Computed values

Task: estimate the HISS result for Sr_i[0] in rhombohedral Sr2PtAl in R3m (28 atoms per supercell).
Answer: electronic density of states near the Fermi level (within about 0.4 eV) 0.656 states/eV per atom

Q: What does DFT-r2SCAN give for Ni_Al in trigonal BaLaAl2Ge2 in P-3m1 (1 in every 8 substituted)?
A: The electronic density of states near the Fermi level (within about 0.4 eV) is 0.431 states/eV per atom.

Task: estimate the PET-OMat-S (machine-learned potential) result for Ag_Ge (site 2 of 2) in monoclinic HfGe3O8 in P2/m (1 in every 12 substituted).
Answer: substitutional energy 6.45 eV

Q: What does DFT (LDA) give for Ca6GeO8 in Fm-3m?
A: The theoretical maximum gap around the Fermi energy is 2.694 eV and the theoretical ε(lowest unoccupied) − ε(highest occupied) is 2.694 eV.

Task: estimate the optB86b-vdW result for Nb2Mo2S7Se in Pm.
Answer: electronic density of states near the Fermi level (within about 0.4 eV) 0.535 states/eV per atom

Q: What does DFT-HSE06 give for P_Se (3-fold site) in monoclinic RbTlCdSe2 in C2/m (1 in every 12 substituted)?
A: The substitutional energy is 2.42 eV.

Task: estimate the DFT-r2SCAN result for Pd substituting for V in scheelite-type YVO4 in I41/a (1 in 8).
Answer: net spin magnetisation per cell 1 μB and largest on-site spin moment 0.309 μB

Task: estimate the DFT-r2SCAN result for orthorhombic ordered Al0.5Ga0.5Sb0.5As0.5 in Cmmm.
Answer: CBM effective mass 0.07 m0

Q: What does PET-OMat-S (machine-learned potential) give for tetragonal ordered Mg0.2Cd0.8Se in I-4?
A: The formation energy is -0.75 eV atom⁻¹.

Task: estimate the PBEsol+DMFT result for tetragonal YFeIrSi2 in I-4m2.
Answer: largest long-lived d-shell local moment in the paramagnetic state 0.229 μB, maximum equal-time d-shell moment 1.692 μB and quasiparticle mass renormalisation 1.236

Task: estimate the DFT-HSE06 result for Se_Ge[0] in tetragonal GeSe2 in I-42d (30 atoms per supercell).
Answer: theoretical maximum gap around the Fermi energy 1.706 eV and theoretical ε(lowest unoccupied) − ε(highest occupied) 1.706 eV
As measured, undoped GeSe2 (amorphous) has an optical gap of 2.24 eV (298 K, approximate).

Q: What does MACE-MPA-0 (machine-learned potential) give for the (110) surface of MgRhCoSi in F-43m (4.1 Å film)?
A: The surface energy per unit area is 1.12 J/m2.

Q: What does r²SCAN+rVV10 give for trigonal Ni3AuInBi in P3m1?
A: The electronic density of states near the Fermi level (within about 0.2 eV) is 0.430 states/eV per atom.

Task: estimate the DFT-PBEsol result for NbNi17 in C2/m (middle pair).
Answer: electronic density of states near the Fermi level (within about 0.4 eV) 1.524 states/eV per atom, DOS spin polarization near EF -49.66 %, net spin magnetisation per cell 14.32 μB, largest on-site spin moment 0.646 μB and energy change ΔE on forming the pair from isolated defects -0.288 eV

Q: What does DFT-HSE06 give for a (010)-oriented surface of monoclinic SrS2 in C2/c (4.5 Å thick)?
A: The theoretical band gap Eg is 2.72 eV.
When SrS2 (C2/c) is measured, the band gap is 2.47 eV (nanostructure, diffuse reflectance).

Task: estimate the DFT-r2SCAN result for orthorhombic K3AuBr2 in Immm.
Answer: shear modulus (VRH average) 7.76 GPa, VRH Young's modulus 19.83 GPa, ν (Hill average) 0.278, longitudinal wave velocity of the polycrystalline aggregate 2.649 km s⁻¹, polycrystalline shear wave velocity 1.469 km s⁻¹ and θD from the mean sound velocity 146.9 K

Task: estimate the MACE-MPA-0 (machine-learned potential) result for orthorhombic V4NiPd2 in Cmmm.
Answer: shear modulus (VRH average) 72.15 GPa, VRH Young's modulus 189.2 GPa, highest Γ-point phonon frequency of the simulation cell 346.3 cm^-1, alloy formation enthalpy from the P6/mmm parent compounds V4Ni3 and V4Pd3 9.69 meV per atom, ν (Hill average) 0.311 and longitudinal wave velocity of the polycrystalline aggregate 5.666 km s⁻¹

Q: What does BEEF-vdW give for Cd_Pd (next to 2 Mg, 4 Mn and 6 Pd) in monoclinic MgMn2Pd5 in C2/m (1 in every 20 substituted)?
A: The electronic density of states near the Fermi level (within about 0.4 eV) is 0.428 states/eV per atom, the DOS spin polarization near EF is 0.72 %, the net spin magnetisation per cell is 0.241 μB and the largest on-site spin moment is 3.869 μB.

Task: estimate the DFT-PBEsol result for a (010)-oriented surface of monoclinic TiSi3C4 in Cm (6.3 Å thick).
Answer: theoretical band gap Eg 1.20 eV

Task: estimate the MS0 result for In substituting for Zn in HfCu4Zn4 in I4/mmm (1 in 12) (remark: doubtful: it includes the strain energy of another functional's geometry).
Answer: substitutional energy 0.37 eV

Q: What does DFT-r2SCAN give for a (110)-oriented surface of tetragonal ScTi4Ir5 in P4/mmm (4.2 Å thick)?
A: The electronic density of states near the Fermi level (within about 0.2 eV) is 0.793 states/eV per atom.

Task: estimate the DFT-PBEsol result for the (100) surface of Ta2NbWRu2 in Cmmm (4.4 Å film).
Answer: electronic density of states near the Fermi level (within about 0.2 eV) 0.904 states/eV per atom

Q: What does DFT-r2SCAN give for N substituting for B in alpha-MoB2 in P6/mmm (1 in 16)?
A: The electronic density of states near the Fermi level (within about 0.4 eV) is 0.351 states/eV per atom.

Task: estimate the rev-vdW-DF2 result for triclinic Al3Sc6In2GaN12 in P-1.
Answer: directional harmonic mean hole mass ⟨1/mh*⟩⁻¹ 0.690 m0 and alloy formation enthalpy from the P2/m parent compounds AlSc2InN4 and AlSc2GaN4 6.278 meV per atom